Computed values

Formula, Space group, Case, Theory, Result, measured
AcFe2P2, I4/mmm, -, r²SCAN+rVV10, largest atomic moment 2.37 μB; magnetisation 0.00 T; size of the spin polarisation at Fermi level 0.0 %; lead of parallel spins over the best other order -156 meV per magnetic atom, -
CsHg2Br5, P2_1/m, -, r²SCAN+rVV10, volume 33.7 Å³/atom, volume 35.19 Å³/atom (diffraction)
L12 UIn3, -, no spin, r²SCAN, volume 24.0 Å³/atom, UIn3 (Pm-3m): volume 24.35 Å³/atom (diffraction)
Eu2OI2, P-3m1, -, r²SCAN+rVV10, volume 28.8 Å³/atom, -
In(OH)2F·H2O, P-1, -, r²SCAN+rVV10, net moment 0.00 μB/atom, -
Y2Te3, P21/m, -, r²SCAN+rVV10, density 5.38 g/cm³; cohesive energy 4.86 eV/atom, -
Ag2WS4, I-42m, -, r²SCANh, calculated band gap 2.05 eV, -
TiOCl, Pmmn, -, r²SCAN+U+rVV10, density 3.21 g/cm³; energy above competing phases -58 meV/atom, "density 3.14 g/cm³ (FeOCl type, 293 K, pycnometry)"
NaAl3V2O9, P-3, -, r²SCAN, calculated band gap 0.44 eV, -
LiTiReO6, P312, -, r²SCAN, density 5.54 g/cm³; energy above competing phases 162 meV/atom; cohesive energy 5.67 eV/atom, -
CdAl2SeS3, P2_1, -, r²SCAN, volume 23.6 Å³/atom, -
Li2Nd, I4/mmm, -, r²SCAN+rVV10, energy of formation 0.04 eV/atom, -
Mn5Fe2ZnC2, Immm, -, r²SCAN, energy of formation 0.02 eV/atom, -
Li2RhCdIn, R-3m, -, "PBEsol, Reuss's bound at 300 K", Reuss bulk modulus at 300 K by PBEsol 63 GPa, -
berlinite (AlPO4), P3121, -, HSE, calculated band gap 7.73 eV, AlPO4 (phase not stated): optical gap 8.1 eV
LiNbO3-type FeScO3, -, -, r²SCAN+U, density 4.54 g/cm³; energy above competing phases 31 meV/atom, -
TiOF2, P4/mbm, -, AFQMC on the volume (with the RPA's size correction and r²SCAN+rVV10's curve), volume by AFQMC 13.36 Å³ per atom; bulk modulus by AFQMC 62 GPa, -
CsC2N3, Imm2, -, HSE, calculated band gap 5.35 eV, -
Co3Fe6Ga3O16, Pm, -, HSE, band gap by HSE06 0.71 eV, -
SrLa2Se4, P2/m, -, HSEsol, calculated least direct gap 2.15 eV; density 4.90 g/cm³, -
MnV5O6, Pmmm, -, r²SCAN+U, calculated least direct gap 1.98 eV, -
ilmenite NaBiO3, R-3, -, r²SCAN, net moment 0.00 μB/atom, -
Li2ZnPb, Fm-3m, -, r²SCAN, net moment 0.00 μB/atom, -
TlGaTe2, I4/mcm, -, GGA-PBE, calculated band gap 0.54 eV, band gap 1.2 eV (indirect)
FeCoP, P42/mmc, -, r²SCAN, net moment 0.00 μB/atom, -
MnInSn, P4/nmm, -, r²SCAN, density 7.23 g/cm³; energy above competing phases -9 meV/atom; cohesive energy 3.01 eV/atom; states at Fermi level 0.37 per eV per atom, -
CuTaTe3, Pnma, -, r²SCAN+D4, net moment 0.00 μB/atom, -
LiCaN, Pnma, -, r²SCAN+rVV10, bulk modulus 77 GPa, -
LiAsH2, P-42_1m, -, r²SCAN, energy of formation -0.16 eV/atom, -
FeBe3, Pm-3m, "j: 0.41, double counting: fixed, kelvin: 600", PBEsol+DMFT at 600 K with J = 0.41 eV and a fixed double counting, "magnetic ions' share of the states at the poorer edge of the gap by DMFT, taken as 0 if there is no gap or a wide band sets it 0.0 %", -
SrP2O6, C2, -, r²SCAN, density 3.20 g/cm³; energy above competing phases 45 meV/atom; cohesive energy 5.54 eV/atom, SrP2O6 (amorphous): density 3.15 g/cm³ (melt-quenched glass)
Na2GeN2, I-42d, -, HSEsol, volume 12.3 Å³/atom, -